Calculated properties

PBEsol predicts that Hf2Co2In in P4/mbm has an average volume per atom of 16.1 Å^3/atom. HSE06+D3(BJ) predicts that Zr2TiS2Se4 in C2/m has a computed band gap of 0.79 eV. rMS-RPBEl predicts that a strontium dopant on a calcium site in CaNi3Si2 in P6/mmm, #191 (1 in 6) has a density of states within about 0.4 eV of the Fermi energy of 0.535 states/eV per atom. HSE06 predicts that a tantalum dopant on a zirconium site (next to 4 Mo and 9 Zr) in Zr5Mo in P4/mmm, #123 (1 in 20) (remark: doubtful: the cells may differ in a second way, such as a distortion that only some of them made, so their differences needn't come from the stated change) has a ΔE_sub of -0.31 eV. r²SCAN+rVV10 predicts that neutral oxygen in an interstitial position in NiCu5In2 in P4/mmm, #123 (32-atom cell) has a density of states within about 0.4 eV of the Fermi energy of 0.351 states/eV per atom. PBEsol+DMFT gives the TaNb2VN4(11-20) surface in P3m1, #156 (5.8 Å film) a computed band gap of 0.00 eV. EV93 gives the Y3Ru2In(110) surface in P4/mmm, #123 (9.7 Å film) a vacuum work function of 3.11 eV. EAM (force field) predicts that Au5Al in P-62m has an average volume per atom of 17.1 Å^3/atom. SevenNet-l3i5+D3(BJ) (machine-learned potential) predicts that a sheet of InTe in R-3m (1 layer) has a cleavage energy of 0.26 J/m2. HISS predicts that the (11-20) surface of ScZnIn in P63mc (6.7 Å film) has a computed band gap of 0.00 eV. PBEsol predicts that the Fe2Mo(10-10) surface in P6_3/mmc, #194 (12.0 Å film) has a vacuum work function of 4.48 eV. PBEsol predicts that TiVInC in P-3m1, #164 has a density of states within about 0.4 eV of the Fermi energy of 0.522 states/eV per atom. LDA predicts that Hf2TaSe6 in R-3, #148 (remark: doubtful: it includes the strain energy of another functional's geometry) has an E_form of -1.12 eV/atom. As measured, Ga2AlN3 (alloy, P63mc) has a band gap of 4.09 eV (film, photoluminescence peak). HSE06 gives the Ga2AlN3(110) surface in C222_1, #20 (8.5 Å film) a computed band gap of 0.72 eV. HSE06 gives the Au2Ni3Sn2(0001) surface in R-3m, #166 (13.5 Å film) a computed band gap of 0.00 eV. HSEsol gives a (001)-oriented slab of BaMg2Au (about 13 Å thick (on the ordered crystal's own axes), with Cd for the outermost Mg) a computed band gap of 0.00 eV. PBEsol predicts that Zr6FeCo5 in Cmmm, #65 has a compression modulus of 146 GPa. LDA gives a two-dimensional crystal of RuS (ruthenium monosulfide) in P4/nmm, #129 (1 layer) (remark: doubtful: it includes the strain energy of another functional's geometry) an E_form of -0.40 eV/atom. LDA predicts that the Hf5CuZn4(110) surface in P4/mmm, #123 (9.2 Å film) has a computed band gap of 0.00 eV. HSE06+D3(BJ) predicts that Hf2Zr2VSe10 in C2/m has a computed band gap of 0.00 eV. r2SCAN predicts that the Y3Pt2Ga4(001) surface in C2/m, #12 (15.4 Å film) has a vacuum work function of 3.97 eV. HSE06 gives Pd substituting for Mg in MgC2 in P42/mnm (1 in 16) (remark: doubtful: the cell's symmetry or starting geometry may have kept it from a lower structure) a computed widest band gap in the vicinity of the Fermi level of 3.214 eV and a computed HOMO-LUMO gap of 3.214 eV. r²SCAN+rVV10 predicts that the (100) surface of CaHOF in Pmn21 (5.3 Å film) has a surface energy σ of 1.03 J/m2. HSE06 gives a neutral bismuth vacancy in In3BiTe4 in I4/mmm, #139 (32-atom cell, from the pure elements) (remark: doubtful: it includes the strain energy of another functional's geometry) a defect formation enthalpy ΔHf of -0.06 eV.